{"formula": "WMo2Si6 (tungsten molybdenum silicide)", "sg": "C222", "case": "+0.5% biaxial strain in the (010) plane", "xc": "PBEsol", "cell parameter a [Å]": 4.602, "b-axis lattice constant [Å]": 7.906, "c [Å]": 6.614, "density [g/cc]": 7.511, "average nearest-neighbour interatomic distance [Å]": 2.562, "shortest bond length from Si to its first coordination sphere [Å]": 2.552}
{"formula": "Sr4Sc2Co2O9 (strontium scandium cobalt oxide)", "sg": "Fmmm", "xc": "PBE+U", "cell parameter a [Å]": 8.114, "b-axis lattice constant [Å]": 8.297, "c [Å]": 15.47}
{"formula": "W4S3Se5", "sg": "P3m1", "xc": "r2SCAN+D3(BJ)", "cell parameter a [Å]": 3.248, "c [Å]": 25.66, "density [g/cc]": 8.688, "average nearest-neighbour interatomic distance [Å]": 2.479, "shortest bond length from W to its first coordination sphere [Å]": 2.415, "longest W bond length in the first coordination shell [Å]": 2.527}
{"formula": "AgLiTa2S6 (silver lithium tantalum sulfide)", "sg": "Cmmm", "case": "at 3 GPa", "xc": "r2SCAN", "cell parameter a [Å]": 9.061, "b-axis lattice constant [Å]": 9.076, "c [Å]": 4.723, "density [g/cc]": 5.722, "average nearest-neighbour interatomic distance [Å]": 2.463, "shortest bond length from Ta to its first coordination sphere [Å]": 2.361}
{"formula": "Tb-Fe-Al compound TbFe2Al10", "sg": "Cmcm", "xc": "PBE", "cell parameter a [Å]": 8.936, "b-axis lattice constant [Å]": 10.13, "c [Å]": 8.983, "measured": "a = 8.939, b = 10.116, c = 8.979 Å (1.5 K, neutron powder diffraction, on the paper's own axes)"}
{"formula": "D023 HfAl3", "sg": "I4/mmm", "xc": "PBEsol", "cell parameter a [Å]": 3.967, "c [Å]": 17.06, "density [g/cc]": 6.418, "average nearest-neighbour interatomic distance [Å]": 2.806, "shortest bond length from Hf to its first coordination sphere [Å]": 2.807, "longest Hf bond length in the first coordination shell [Å]": 2.981, "measured": "a = 3.989, c = 17.156 Å (ZrAl3 type), density 6.31 g/cm³ (X-ray)"}
{"formula": "PdRuSi2", "sg": "P21/m", "case": "+1% biaxial strain in the (001) plane", "xc": "PBE", "cell parameter a [Å]": 5.701, "b-axis lattice constant [Å]": 3.154, "c [Å]": 6.427, "density [g/cc]": 7.579, "average nearest-neighbour interatomic distance [Å]": 2.441, "shortest bond length from Si to its first coordination sphere [Å]": 2.419}
{"formula": "Ag4CrO4", "sg": "Cmcm", "xc": "PBE+U", "cell parameter a [Å]": 9.694, "b-axis lattice constant [Å]": 8.448, "c [Å]": 6.572}
{"formula": "LaCo2B2", "sg": "I4/mmm", "case": "+0.8% biaxial strain in the (001) plane", "xc": "r2SCAN", "cell parameter a [Å]": 3.612, "c [Å]": 10.19, "density [g/cc]": 6.955, "average nearest-neighbour interatomic distance [Å]": 2.204, "shortest bond length from La to its first coordination sphere [Å]": 3.082, "longest La bond length in the first coordination shell [Å]": 3.612, "measured": "unstrained LaCo2B2 (I4/mmm): a = 3.619 Å (298 K)"}
{"formula": "SnSi2C3", "sg": "I-4m2", "case": "+2.4% biaxial strain in the (001) plane", "xc": "PBEsol", "cell parameter a [Å]": 3.308, "c [Å]": 13.55, "density [g/cc]": 4.725, "average nearest-neighbour interatomic distance [Å]": 1.968, "shortest bond length from C to its first coordination sphere [Å]": 1.928, "longest C bond length in the first coordination shell [Å]": 2.147}
{"formula": "InGaAsBi", "sg": "Pmm2", "xc": "PBE", "cell parameter a [Å]": 4.408, "b-axis lattice constant [Å]": 4.474, "c [Å]": 6.383, "density [g/cc]": 6.180, "average nearest-neighbour interatomic distance [Å]": 2.660, "shortest bond length from As to its first coordination sphere [Å]": 2.586}
{"formula": "NiAs-type molybdenum mononitride", "sg": "P63/mmc", "case": "-1% uniaxial strain along [1-100]", "xc": "LDA", "cell parameter a [Å]": 2.801, "c [Å]": 5.625, "density [g/cc]": 9.495, "average nearest-neighbour interatomic distance [Å]": 2.146, "shortest bond length from N to its first coordination sphere [Å]": 2.146, "longest N bond length in the first coordination shell [Å]": 2.148, "measured": "unstrained MoN (hexagonal): density 9.2 g/cm³ (298 K)"}
{"formula": "NbCrN (niobium chromium nitride)", "sg": "P4/nmm", "case": "-1.2% biaxial strain in the (001) plane", "xc": "PBE", "cell parameter a [Å]": 2.986, "c [Å]": 7.416, "density [g/cc]": 7.980, "average nearest-neighbour interatomic distance [Å]": 2.074, "shortest bond length from Nb to its first coordination sphere [Å]": 2.131, "longest Nb bond length in the first coordination shell [Å]": 2.339, "measured": "unstrained NbCrN (Z-phase, P4/nmm): a = 3.037, c = 7.391 Å"}
{"formula": "In2Al2BAs5", "sg": "Cm", "case": "-3% biaxial strain in the (001) plane", "xc": "PBEsol", "cell parameter a [Å]": 20.23, "b-axis lattice constant [Å]": 3.846, "c [Å]": 5.838, "density [g/cc]": 5.077, "average nearest-neighbour interatomic distance [Å]": 2.321, "shortest bond length from As to its first coordination sphere [Å]": 2.067}
{"formula": "ScNbO4 (scandium niobate)", "sg": "P-4m2", "xc": "PBEsol", "cell parameter a [Å]": 3.482, "c [Å]": 5.159, "density [g/cc]": 5.360, "average nearest-neighbour interatomic distance [Å]": 2.006}
{"formula": "Ir-Co compound IrCo2", "sg": "C2/m", "xc": "PBE", "cell parameter a [Å]": 11.11, "b-axis lattice constant [Å]": 2.628, "c [Å]": 5.185, "density [g/cc]": 13.95, "average nearest-neighbour interatomic distance [Å]": 2.538, "β angle of the conventional unit cell [deg]": 102.8}